Volume: calculated and measured

BaNdSn2S6 (Pmc21). Measurements give 23.46 Å³/atom (153 K, diffraction). Calculations give 24.44 Å³/atom with r2SCAN.

CaCrO4 (I41/amd). In the lab it is 13.89 Å³/atom (diffraction). Calculations give 13.62 Å³/atom with r2SCAN, 12.87 Å³/atom with LDA, 14.13 Å³/atom with PBE, 13.43 Å³/atom with r2SCAN+rVV10, 13.53 Å³/atom with PBEsol, 13.53 Å³/atom with r2SCANh, 13.73 Å³/atom with HSE06 and 14.71 Å³/atom with rMS-RPBEl.

AlSe4Cl4 (Pca21). Experiment gives 29.23 Å³/atom (diffraction). Calculations give 32.49 Å³/atom with HSE06.

Lu4Zn5Ge6 (Cmc21). Experiment gives 19.25 Å³/atom (diffraction). Calculations give 18.97 Å³/atom with r2SCAN.

C6O3N6 (P21/c). In the lab it is 13.90 Å³/atom (293 K, diffraction). Calculations give 12.31 Å³/atom with r2SCAN+rVV10, 12.96 Å³/atom with r2SCAN+D3(BJ), 12.88 Å³/atom with rVV10 and 13.64 Å³/atom with HSE06+D3(BJ).

C12H6N2O2S2 (P21/c). Measurements give 11.47 Å³/atom (171 K, diffraction). Calculations give 11.25 Å³/atom with rVV10, 11.1 Å³/atom with r2SCAN+rVV10, 11.23 Å³/atom with r2SCAN+D3(BJ) and 11.36 Å³/atom with PET-MAD-S 1.6+D3(BJ) (machine-learned potential).

C16H14ClNO3S (P1). In the lab it is 10.61 Å³/atom (273 K, diffraction). Calculations give 9.88 Å³/atom with r2SCAN+rVV10.

CaNiH3BP2O10 (C2/c). Experiment gives 9.76 Å³/atom (295 K, diffraction). Calculations give 9.76 Å³/atom with r2SCAN+U.